Simulation summary

## V5MoSi2 (P-4m2)
DFT-PBEsol results
E_f: -0.53 eV per atom

## Mg2Y6Ga3Si (I4mm), -1.6% biaxial strain in the (001) plane
hybrid DFT (HSE06) results
density of electronic states g(E) within roughly 0.4 eV on either side of the Fermi level: 0.475 states/eV per atom
E(ε) − E(0): 3.583 meV/atom
direction-averaged in-plane stress σ_ip (positive for tension): -1.366 GPa

## LuCoPO (P4/nmm), +1.5% biaxial strain in the (001) plane
LDA (VWN) results
total magnetic moment per atom: 0.08 Bohr magnetons per atom

## SrZnO2 (Pnma), at 4 GPa
hybrid DFT (HSE06) results
lowest Γ-point phonon frequency excluding acoustic modes (imaginary reported as negative): 42.08 cm-1

## WTiSi2 (P4mm)
LAK results
E_f: -0.24 eV per atom

## WMo2Cr (F-43m), -2.25% biaxial strain in the (001) plane
DFT-PBEsol results
atomic volume: 14.0 Å³ per atom

## kesterite Cu2ZnGeSe4
DFT (r2SCAN) results
atomic volume: 21.8 Å³ per atom
experiment: Cu2ZnGeSe4 (I-42m): volume = 21.73 Å³/atom (diffraction)

## Rb2CaF4 (I4/mmm)
r2SCAN+D3(BJ) results
E_f: -3.51 eV per atom

## BaZrN2 (P4/nmm)
HISS results
calculated E_g (direct): 2.630 eV
experiment: smallest direct gap = 1.99 eV (298 K, diffuse reflectance)

## ZrSn2S6 (R-3), on the lattice of ZrSn2Se6
sX-LDA results
calculated E_g (direct): 1.224 eV

## KAsF6 (R-3), -3% uniaxial strain along [0001]
DFT (r2SCAN) results
ε_s: 5.0

## ordered Mg0.5Zn0.5Ti (P4mm)
DFT (r2SCAN) results
remark: doubtful
electrical resistivity at 300 K: 59.1 micro-ohm cm

## Sn2ClF5 (I4mm)
evGW0@PBEsol results
calculated energy band gap: 5.08 eV

## MnCdZnO3 (P-3m1), on the lattice of MgCdZnO3
PBEsol+SOC results
density of electronic states g(E) within roughly 0.4 eV on either side of the Fermi level: 0.250 states/eV per atom
maximum local spin moment: 4.372 μ_B
maximum absolute m_orb over all atomic sites: 0.001 μ_B

## Ba3P2O8 (R-3m), +2.25% shear strain between [1-100] and [11-20]
hybrid DFT (HSE06) results
calculated E_g (direct): 7.057 eV

## CdHe2SnF6 (Fm-3m)
DFT (r2SCAN) results
atomic volume: 14.6 Å³ per atom

## SrCuTeF (P4/nmm)
r2SCANh results
calculated energy band gap: 2.51 eV

## Ti2MoAl5 (Pmmm)
DFT-PBEsol results
remark: without LO-TO splitting
highest optical phonon frequency at Γ: 369 cm-1

## CuHf2As3 (P-4m2)
PET-OMat-S (machine-learned potential) results
atomic volume: 18.3 Å³ per atom

## Ca3La3AsP2S3 (Cm)
DFT-PBEsol results
remark: doubtful
ε_s: 22.6

## ZrIrZnIn (F-43m), +2% uniaxial strain along [110]
optB88-vdW results
density of electronic states g(E) within roughly 0.2 eV on either side of the Fermi level: 0.268 states/eV per atom
average v_F: 2.598 10⁵ m/s
E(ε) − E(0): 0.466 meV/atom
uniaxial normal stress (compression negative): 0.691 GPa

## Mg2NiPd3Al2 (I4mm)
DFT-PBEsol results
E_f: -0.72 eV per atom

## ordered Hf0.5Ti0.5Ni2 (F-43m)
DFT (r2SCAN) results
E_f: -0.41 eV per atom

## ZnAlPS (R3m), +1% biaxial strain in the (10-10) plane
TASK results
calculated energy band gap: 3.13 eV

## Pb3Si2 (R-3m), on the lattice of Sn3Si2
DFT-PBEsol results
calculated energy band gap: 0.00 eV

## Cs2BaSrCl6 (P4/m)
DFT (r2SCAN) results
remark: doubtful
harmonic mean of the directional hole effective masses: 1.905 m_0

## Cu3Sn (P6_3/mmc)
DFT (r2SCAN) results
atomic volume: 14.1 Å³ per atom
experiment: Cu3Sn (Cmcm): volume = 14.29 Å³/atom (293 K, diffraction)

## GaAlAsSb (Pmc2_1)
hybrid DFT (HSE06) results
longest Sb–neighbour distance in the first coordination sphere: 2.651 angstrom

## Ba2SrPbPt2O6 (Cm)
r2SCAN+rVV10 results
atomic volume: 16.4 Å³ per atom

## SrW2Si2C (P4/mmm)
hybrid DFT (HSE06) results
elastic stiffness c33: 246.5 GPa
elastic stiffness c44: 101.3 GPa
Poisson's ratio (Voigt–Reuss–Hill average): 0.208
v_L (polycrystal): 6.073 km/s
shear sound speed (polycrystalline): 3.687 km/s
elastic Debye temperature θ_D: 477.6 K

## SrZn2F6 (C2/m), +2.4% biaxial strain in the (001) plane
hybrid DFT (HSE06) results
calculated energy band gap: 6.83 eV

## Sr3BrCl5 (Amm2)
HSE06+BSE results
n at 589 nm including e–h interaction: 1.947